Calculated properties

Ge3Si3N8 (space group C2, monoclinic), +1.2% uniaxial strain along [001] by HSE06@PBE -> computed band gap 4.7 eV
Ba3BPO3 (space group P63/mmc, hexagonal), +2% biaxial strain in the (0001) plane, other dimensions held by HSE06@PBE -> computed band gap 2.2 eV
Ga2In3N5 (space group Cm, monoclinic) by HSE06@PBE -> computed band gap 1.1 eV
AlGa5N6 (space group P3m1, trigonal), -2.4% biaxial strain in the (10-10) plane by HSE06@PBE -> computed band gap 3.4 eV
ZrTiO4 (space group Pmmn, orthorhombic) by GW (G₀W₀@PBEsol) -> computed band gap 3.8 eV [observed: ZrTiO4 (alloy, Pbcn): band gap 3.65 eV (diffuse reflectance at room temperature)]
NaCl (space group P63mc, hexagonal), on the lattice of AgCl by HSE06 -> computed band gap 6.4 eV [observed: unstrained NaCl (cubic, Fm-3m): band gap 8.8 eV]
InN (space group F-43m, cubic), -2.4% biaxial strain in the (001) plane by PBE0 -> computed band gap 1.0 eV [observed: unstrained InN (zincblende, F-43m): band gap 0.61 eV (direct)]
MnSiCO (space group Cm, monoclinic), -0.75% biaxial strain in the (001) plane by PBE -> computed band gap 1.1 eV
MoP (space group P-6m2), -2.4% biaxial strain in the (0001) plane, other dimensions held by revPBE+SOC -> computed band gap 0.0 eV [observed: unstrained MoP (P-6m2): band gap 0 eV (a metal, no gap)]
PbSi3C2Ge2 (space group Cmm2, orthorhombic) by PBEsol -> computed band gap 0.0 eV
Mo4SSe7 (space group Cm, monoclinic), -1.6% uniaxial strain along [010] by PBE+D3(BJ) -> computed band gap 0.7 eV
SbB7N8 (space group P-6m2) by vdW-DF2 -> computed band gap 0.0 eV
SnNb2Pb3O9 (space group Cm, monoclinic), on the lattice of Pb3Ti2SnO9 by SCAN -> computed band gap 0.0 eV
InAlN2 (space group Cm), -0.8% biaxial strain in the (001) plane by PBE -> computed band gap 1.3 eV [observed: Al0.5In0.5N (alloy, wurtzite, P63mc): optical gap 2.56 eV (film, sputtered on sapphire, degenerate n-type 10^20-10^21 cm-3, Burstein-Moss shifted)]
YLuSi2O7 (space group C2), at 3 GPa by HSE06 -> computed band gap 6.7 eV
NbW2ReSe8 (space group Pmm2), on the lattice of NbW2ReS8 by HSEsol -> computed band gap 0.9 eV
WNb2VO8 (space group Pm), +3% uniaxial strain along [100] by PBEsol -> computed band gap 0.0 eV
TiW2ZrSi4 (space group Pmm2, orthorhombic), at 4 GPa by RPBE -> computed band gap 0.0 eV
CuAu-ordered InGaP2 (space group P-4m2) by HSE06+D3(BJ) -> computed band gap 1.6 eV [observed: Ga0.5In0.5P (alloy, F-43m): band gap 1.9 eV (298 K, direct, random alloy (disordered Ga/In))]
ZrSi2O6 (space group C222, orthorhombic), -2.4% biaxial strain in the (001) plane by HSE06@PBE -> computed band gap 6.8 eV
Ti4HfN5 (space group I4/m, tetragonal), -1.6% uniaxial strain along [100] by PBEsol -> computed band gap 0.0 eV
SnPtSe4, sheet, +1% biaxial strain in its plane by r2SCAN -> computed band gap 1.1 eV
ScGe2SbS5, two-dimensional structure, +1% biaxial strain in its plane by PBE -> computed band gap 0.9 eV
NbTa3O10 (space group Pm, monoclinic), +1% uniaxial strain along [001] by HSE06@PBE -> computed band gap 3.7 eV
AlGa3O6 (space group Cm, monoclinic) by revPBE -> computed band gap 2.7 eV [observed: Al0.5Ga1.5O3 (alloy, monoclinic beta, C2/m): band gap 5.15 eV (film, XPS energy loss onset)]
MoRb2O4 (space group C2/m, monoclinic), +0.75% uniaxial strain along [100] by PBEsol0 -> computed band gap 6.7 eV
Zr2SrBaO6 (space group Cmmm, orthorhombic) by LDA -> computed band gap 3.1 eV
GaBaLiF6 (space group P-31c, trigonal), +1% uniaxial strain along [0001] by HSE06@PBE -> computed band gap 8.3 eV
AlLiI4, two-dimensional structure by PBE -> computed band gap 1.6 eV
TiRb2Cl4Br2 (space group Imm2, orthorhombic), on the lattice of Cs2TiCl4Br2 by PBE -> computed band gap 1.6 eV
AsSb3Se3Te3 (space group Cm, monoclinic) by PBE+D3(BJ) (remark: doubtful: the gap is so narrow that the bands may be crossed or inverted) -> computed band gap 0.1 eV
HgPbS2 (space group R3m, rhombohedral) by r2SCAN+rVV10 -> computed band gap 1.0 eV